Calculated properties

Q: What does vdW-DF-cx give for Ca2Zn5O7 (R3m)?
A: The V/N is 13 A^3/atom.

Q: What does PBEsol give for lithium metatitanate (Immm)?
A: The V/N is 8 A^3/atom.
In experiments on Li2TiO3 (C2/c), the volume is 8.86 Å³/atom (diffraction).